DFT results

tetragonal In2Ni2Co2CdMg in P-4m2, at 6 GPa / PBEsol / atomic volume 14 A^3/atom
Fe2Ni7 in P-31m / PBEsol / atomic volume 11 A^3/atom
orthorhombic NiZrAs in Cmcm / r²SCAN+D3(BJ) / atomic volume 17 A^3/atom
tetragonal IrFe6Nb in P4/mmm / PBEsol / atomic volume 12 A^3/atom
orthorhombic Zn4Sc3Si4 in Immm / PBEsol / atomic volume 16 A^3/atom
monoclinic SnZnY2O6 in C2/m, at 7.5 GPa / r2SCAN / atomic volume 12 A^3/atom
rhombohedral B2Al5P7 in R3m, at 4 GPa / PBEsol / atomic volume 17 A^3/atom
monoclinic GaVAg2O4 in C2/m / PBEsol / atomic volume 12 A^3/atom
monoclinic GaInB2As4 in Cm, at 10 GPa / LDA / atomic volume 17 A^3/atom
tetragonal Cu3BS4 in I-42m / PBEsol / atomic volume 15 A^3/atom
cubic Co4ReTi in F-43m / r2SCAN / atomic volume 12 A^3/atom
YHfFe2CGe2 in Cm, at 5 GPa / PBEsol / atomic volume 14 A^3/atom
monoclinic Co3Fe2Mn in C2/m / MEAM (force field) / atomic volume 11 A^3/atom
orthorhombic GaAlPt2Rh in Cmmm, under biaxial strain of -1.2% in the (100) plane / r2SCAN / atomic volume 14 A^3/atom
C40 TaSi2 in P6422, +1.5% biaxial strain in the (0001) plane / PBEsol / atomic volume 15 A^3/atom; vs lab value: unstrained TaSi2 (P6422): volume = 14.47 Å³/atom (diffraction)
Sr6SnSiNF in F-43m / vdW-DF3-opt1 / atomic volume 27 A^3/atom